Simulation summary

Within HISS, TiMoC in R3m is found to have a mean density of states in a window of roughly ±0.2 eV centred on EF of 0.464 states/eV per atom and a mean Fermi speed of 2.889 10⁵ m/s.

Within r2SCAN+D3(BJ), a neutral Ta-on-Mo antisite (site 2 of 2) in VMo2TaS8 in P3m1 (36-atom cell) (remark: doubtful) is found to have a mean density of states in a window of roughly ±0.4 eV centred on EF of 0.323 states/eV per atom, a spin polarization near EF of -10.32 % and a total magnetization of the cell of 2.999 μ_B.

Within r²SCAN, a (110)-oriented film of AgAu3Sc2 (~12 Å thick) is found to have a mean density of states in a window of roughly ±0.2 eV centred on EF of 0.525 states/eV per atom.

W2Sc2C3 (110) in C2/m (d_slab = 9.1 Å) was studied in r²SCAN, where its surface energy per unit area equals 2.58 J/m^2.

Within r²SCAN, Br substituting for Te (site 1 of 2) in Cu2CdGeSTe3 in Cm (1 in 12) is found to have a lattice parameter a of 8.550 Å, a lattice constant b of 8.508 Å, a cell parameter along the c axis of 7.098 Å, an average distance from the impurity site to the 4 nearest atoms of 2.821 Å and a relative variation of the volume per atom of 0.671 %.

Within r²SCAN, Ni8PdPt6 in C2/m is found to have a mean density of states in a window of roughly ±0.4 eV centred on EF of 1.031 states/eV per atom, a spin polarization near EF of -62.12 % and a largest on-site spin moment of 0.919 μ_B.

Within rVV10, a sheet of ScHf3Te8 in C2/m (1 layer) is found to have a mean density of states in a window of roughly ±0.2 eV centred on EF of 0.211 states/eV per atom.

La2AsTe (11-20) in R-3m (d_slab = 11.0 Å) was studied in HSE06, where its WF equals 2.69 eV.

CuHfGe2 (100) in P4/nmm (d_slab = 7.5 Å) was studied in LDA (remark: doubtful: it includes the strain energy of another functional's geometry), where its surface energy per unit area equals 1.96 J/m^2.

Within PBEsol, neutral H at an interstitial site (H_i) in PbNaCsF6 in P312 (27-atom simulation cell) (remark: doubtful) is found to have a calculated widest band gap in the vicinity of the Fermi level of 2.778 eV.

InMgLiO3 in Imm2 was studied in SevenNet-0+D3(BJ) (machine-learned potential), where its bulk modulus B equals 127 GPa.

In2Cd2O5 (11-20) in R3m (d_slab = 7.1 Å) was studied in vdW-DF2 (remark: doubtful: it includes the strain energy of another functional's geometry), where its surface energy per unit area equals 0.80 J/m^2.

FeLa3C3 (001) in Cmcm (d_slab = 8.2 Å) was studied in HSE12s, where its calculated bandgap energy equals 0.00 eV.

Within r²SCAN, a neutral vacant Hf site (Va_Hf) in Ti2ZrHfN4 in P4/mmm (32-atom simulation cell) is found to have a mean density of states in a window of roughly ±0.4 eV centred on EF of 0.345 states/eV per atom.

Within SOGGA, the (001) surface of LaZrCu in Cmcm (4.9 Å film) is found to have a mean density of states in a window of roughly ±0.2 eV centred on EF of 1.575 states/eV per atom.

Within HISS, CaBa4Te5 (11-20) in R-3m (d_slab = 9.6 Å) is found to have a calculated bandgap energy of 2.53 eV.

Within r²SCAN, Fe on the Rh site (Fe_Rh) (next to 12 Rh) in Rh7Ta in Fm-3m (site fraction 1/28) is found to have a mean density of states in a window of roughly ±0.4 eV centred on EF of 0.956 states/eV per atom, a spin polarization near EF of -3.31 % and a largest on-site spin moment of 3.347 μ_B.

Within PBEsol, InAu2Y in P63/mmc is found to have a volume of 21.2 Å³/atom. Experiment gives InAu2Y (Fm-3m) a volume of 20.47 Å³/atom (diffraction).

Neutral interstitial Sr (Sr_i) in In3Mg5Sr2 in P-4m2 (30-atom simulation cell) was studied in optB88-vdW, where its mean density of states in a window of roughly ±0.4 eV centred on EF equals 0.415 states/eV per atom.

Within HSE06, the (010) surface of YMoN3 in P21/m (7.3 Å film) is found to have a valence band maximum below the vacuum level of 4.86 eV.

Within r2SCAN+D3(BJ), MoVSe4 in Pmma is found to have a formation energy of -0.75 eV/atom.

The (100) surface of CoNiSi4 in Pmmn (7.5 Å film) was studied in SevenNet-l3i5 (machine-learned potential), where its surface energy per unit area equals 1.38 J/m^2.

PdSe6Cl2 in P21/c was studied in r2SCAN+rVV10, where its lattice parameter a equals 4.292 Å, its lattice constant b equals 8.492 Å and its cell parameter along the c axis equals 12.96 Å.

Within r²SCAN, Na on the Ag site (Na_Ag) in AgBC4N4 in P-43m (site fraction 1/4) is found to have a calculated widest band gap in the vicinity of the Fermi level of 4.624 eV and a calculated electronic gap between occupied and empty levels of 4.624 eV.